With GGA-PBEsol, we obtain for Dy2Ba3P4S16 in Pbcn, No. 60 a volume of 24.1 Å^3/atom. In experiments on it, the volume is 24.72 Å³/atom (293 K, diffraction).
With r²SCAN, we obtain for chalcocyanite (CuSO4) a volume of 11.4 Å^3/atom. When it is measured, the volume is 11.30 Å³/atom (diffraction).